Calculated properties

PBE0 gives Cu2CdIn2Se5 [Cm] (-0.8% biaxial strain in the (001) plane) a calculated energy gap of 1.23 eV.
HSEsol gives Pd5Cu3 [P4/mmm] a calculated energy gap of 0.00 eV.
HSE06+D3(BJ) gives C14H14B2N2O12Pt [P-1] (at a pressure of 4.5 GPa) a calculated energy gap of 2.61 eV.
MS1 gives Cu3GaTe4 [I-42m] a calculated energy gap of 0.00 eV.
HSE06 predicts that Nb5Cd [Cmmm] has a calculated energy gap of 0.00 eV.
HSE06 gives Sr3CdSb2O9 [P-3m1] (in the unit cell of Sr3ZnSb2O9) a calculated energy gap of 2.70 eV.
BLYP+D3 gives LiC2S2 [C2/m] a calculated energy gap of 0.70 eV.
PBEsol+DMFT predicts that TiIr2 [Cmcm] has a calculated energy gap of 0.00 eV.
v2-sregTM predicts that HfZrTi2As2 [Cmmm] has a calculated energy gap of 0.00 eV.
HSE06 predicts that InGa2 [I4/mmm] (+3% uniaxial strain along [100], other dimensions held) has a calculated energy gap of 0.00 eV.
HSE12s gives Co4Pt4Ni [I4/mmm] a calculated energy gap of 0.00 eV.
WC gives NpRu2Si2 [I4/mmm] a calculated energy gap of 0.00 eV.
RS-DDH predicts that huanzalaite (magnesium tungstate) (ε_[010] = -0.5%, uniaxial) has a calculated energy gap of 5.49 eV. Experiment gives unstrained MgWO4 (wolframite, monoclinic, P2/c) a band gap of 4.06 eV.
HSE06 predicts that Au2AgCo2Zn2 [C2/m] (remark: doubtful: it relaxed to a cell whose proportions differ from the given one's by over 8%) has a calculated energy gap of 0.00 eV.
r2SCAN+D3(BJ) predicts that C3H12AlN [R3m] (in the unit cell of C3H12GaN) has a calculated energy gap of 5.88 eV.
rVV10 gives C6H18B3Cl6N3Ge3 [R3c] (in the unit cell of C6H18B3Cl6N3Si3) a calculated energy gap of 4.20 eV.
vdW-DF3-opt2 gives ordered Sn0.5Ge1.5Pb3 [R3m] a calculated energy gap of 0.00 eV.
PBEsol gives WMo3VC5 [Amm2] a calculated energy gap of 0.00 eV.
HSE06 gives MgCd2Zn3S6 [P3m1] a calculated energy gap of 2.57 eV.
HSE06 predicts that rock salt zinc sulphide ((001) biaxial strain, ε = -2.4%) (remark: doubtful) has a calculated energy gap of 0.49 eV. Measurements on unstrained ZnS (sphalerite, F-43m) find a band gap of 3.6 eV.
r2SCAN+SOC predicts that HfMnRhFe [F-43m] has a calculated energy gap of 0.00 eV.
QSGW predicts that ZrSi3O8 [Cmmm] has a calculated energy gap of 6.39 eV.
HSE06 gives ordered Hf0.75Zr0.25O2 [Pm] a calculated energy gap of 4.83 eV.
PBE0 predicts that orthorhombic calcium chloride [Pnnm] has a calculated energy gap of 7.85 eV. In the lab, CaCl2 (Pnnm) shows a band gap of 10.5 eV (single crystal, XPS and quantum yield).
HSE06 predicts that SnCd3STe3 [P3m1] (+1.6% biaxial strain in the (11-20) plane) has a calculated energy gap of 0.45 eV.
r2SCAN+rVV10 gives Mo4SSe3Te4 [Cm] (+1.2% shear deformation between [010] and [100]) a calculated energy gap of 0.65 eV.
evGW0@r2SCAN predicts that Sr3Y2MoO9 [P-3m1] has a calculated energy gap of 3.82 eV.
PBEsol gives ScNb4Fe5 [P4/mmm] a calculated energy gap of 0.00 eV.
r2SCAN predicts that Ru4FeAl3 [P4/mmm] (-1.5% uniaxial strain along [001]) has a calculated energy gap of 0.00 eV.
optB86b-vdW predicts that Mn8Sn [I4/mmm] (ε_[001] = +1%, uniaxial) has a calculated energy gap of 0.00 eV.
MS2 gives MgAl10O16 [R3m] a calculated energy gap of 5.13 eV.
HSE06+D3(BJ) gives ZrPtS3Se [Cm] a calculated energy gap of 1.13 eV.